Formula, Space group, Case, lab value, Method, Remark, Calculated electronic band gap [eV]
strontium magnesium nitride SrMg2N2, P-3m1, under biaxial strain of -3.6% in the (0001) plane, -, GW (G₀W₀@PBE), -, 2.64
TiGeSiO6, P2, "-3% (001) biaxial strain, out-of-plane dimension fixed", -, AM05, -, 4.43
zinc-blende ZnTe, -, "+3% strain along [110], no Poisson relaxation", unstrained ZnTe (F-43m): band gap 2.39 eV (2 K), GGA-PBE, -, 0.87
scandium indium nitride ScInN2, P4/mmm, "+3% strain along [001], no Poisson relaxation", -, HSE03, -, 1.23
L11 NiCu, R-3m, -, -, RPBE, -, 0.00
InGaAsSb, Pmm2, strained +6.75% in shear between [100] and [010], -, r²SCANh, -, 0.41
BiNaSSe, I4_1md, under biaxial strain of -0.5% in the (110) plane, -, HSE06@PBE, "doubtful: the k-points may have missed a band edge, or a crossing of bands", 1.05
AlBiYScO6, R3, -, -, r²SCAN0, -, 4.63
Pd2SeTe, -, "free-standing 2D crystal, at the lattice parameters of Ni2SeTe", -, GGA-PBE, -, 0.00
Al3GaB2N6, P3m1, -, -, GGA-PBE, -, 3.47
KLaTiO4, P4/nmm, at 5 GPa, KLaTiO4 (P4/nmm) at ambient pressure: band gap 4.09 eV (powder), GGA-PBEsol, -, 2.47
lanthanum gadolinium vanadium oxide LaGdV2O6, P4/mmm, -, -, PBEsol+U, not the ground state, 0.00